Calculated properties

compound, symmetry, method, remark, result, observed
LaOsBr, P-3m1, PBE, -, net magnetic moment μ 0.00 μ_B/atom, -
Mn2FeIr, P4/mmm, r2SCAN, -, ΔHf -0.25 eV per atom, -
TlCl, Pm-3m, HSE06, -, calculated Eg^dir 2.73 eV, "smallest direct gap = 3.41 eV (CsCl structure, 4.2 K, X6+ to X6-)"
HgMn3O6, P2/m, r2SCAN+U, -, volume per atom 12.7 A^3/atom, -
KNaNb2O6, Pm, r2SCAN, -, ΔHf -2.75 eV per atom, -
YPd2Tl, Fm-3m, r2SCAN, -, calculated Eg 0.00 eV, -
ClF3, P-1, r2SCAN+rVV10, -, ΔHf -0.72 eV per atom, -
Sr2Mn2CuAs2O2, I-4m2, r2SCAN, -, maximum on-site magnetic moment 3.90 μ_B; Js 0.01 T; absolute spin polarisation at the Fermi level 44 %; energy of the lowest non-ferromagnetic order relative to the ferromagnetic state -68 meV per magnetic atom, "Sr2Mn2CuAs2O2 (alloy, I4/mmm): ordered moment = 3.89 μB (for Mn, 4 K, neutron powder diffraction)"
TaMoO4, P-42_1m, r2SCAN+U, -, volume per atom 12.0 A^3/atom, -
Cs2Te, Fm-3m, r2SCAN, -, density 3.63 g/cm³; energy relative to competing phases -167 meV/atom; atomization energy per atom 2.45 eV per atom, Cs2Te (Pnma): density = 4.3 g/cm³ (pycnometric)
Na2(ClO4)2·H2O, C2/c, r2SCAN+rVV10, -, volume per atom 11.9 A^3/atom, -
HfNbGaC, P3m1, "PBEsol, from the elastic constants", -, longitudinal elastic wave velocity of the polycrystalline aggregate 5.34 km s⁻¹; transverse elastic wave velocity vt of the polycrystalline material 2.92 km s⁻¹; elastic Debye temperature 388 K, -
CaAuPb, F-43m, r2SCAN, -, central 80% width of the occupied Au d PDOS 0.93 eV, -
Na2Re2BAs2, I4/mmm, r2SCAN, -, maximum on-site magnetic moment 0.15 μ_B; Js 0.04 T; absolute spin polarisation at the Fermi level 21 %; energy of the lowest non-ferromagnetic order relative to the ferromagnetic state 0.9 meV per magnetic atom, -
CoAsS6, P63, PBE, -, ΔHf -0.14 eV per atom, -
VS, Cmcm, r2SCAN+D4, -, density 4.44 g/cm³; energy relative to competing phases 5 meV/atom, "VS (hexagonal, P63/mmc): density = 4.89 g/cm³ (theoretical density)"
Li5CuAs2, Pmma, HSE06, -, calculated Eg 0.35 eV, -
KAl(CO3)2, R-3, r2SCAN+rVV10, -, density 2.77 g/cm³; energy relative to competing phases -85 meV/atom; atomization energy per atom 5.85 eV per atom, -
YCoC, P42/mmc, PBEsol, -, density 6.05 g/cm³; D(EF) 0.76 per eV per atom, -
VTcF6, P312, r2SCAN+U, -, maximum on-site magnetic moment 2.21 μ_B; Js 0.00 T; energy of the lowest non-ferromagnetic order relative to the ferromagnetic state -21.1 meV per magnetic atom, -
Cs2LuInF6, Fm-3m, r2SCAN, -, volume per atom 21.5 A^3/atom, -
LuPtSi2, Immm, PBE, -, density 10.03 g/cm³; energy relative to competing phases -35 meV/atom; atomization energy per atom 5.62 eV per atom; D(EF) 0.24 per eV per atom, -
TaB, Fm-3m, PBE, -, volume per atom 12.1 A^3/atom, TaB (Cmcm): volume = 11.21 Å³/atom (diffraction)
Bi11Sb, P3m1, HSE06, -, calculated Eg 0.00 eV, -
WTcCl7, C2/m, r2SCAN+U+rVV10, -, ΔHf -1.01 eV per atom, -
Hg2SnSe4, I-4, HSE06, -, calculated Eg 1.04 eV, -
Ba2ZnO2Te, P4/mmm, HSE06, -, calculated Eg 0.94 eV, -
Ag4GeS4, I-4, PBE, -, density 5.53 g/cm³; energy relative to competing phases 15 meV/atom; atomization energy per atom 3.06 eV per atom, -
NpOsB4, Pbam, r2SCAN, -, volume per atom 10.3 A^3/atom, -
anti-Ruddlesden-Popper Ca4Sb2O, I4/mmm, diffusion Monte Carlo on cohesion (with LDA's fixed nodes), -, DMC atomization energy per atom 3.97 eV per atom, -
BaLaNiO4, I4mm, r2SCAN+rVV10, the magnetic order is undecided, net magnetic moment μ 0.00 μ_B/atom, -
Mg4Pd, P4/nbm, PBE, -, density 3.10 g/cm³; energy relative to competing phases 99 meV/atom; atomization energy per atom 2.18 eV per atom; D(EF) 0.36 per eV per atom, -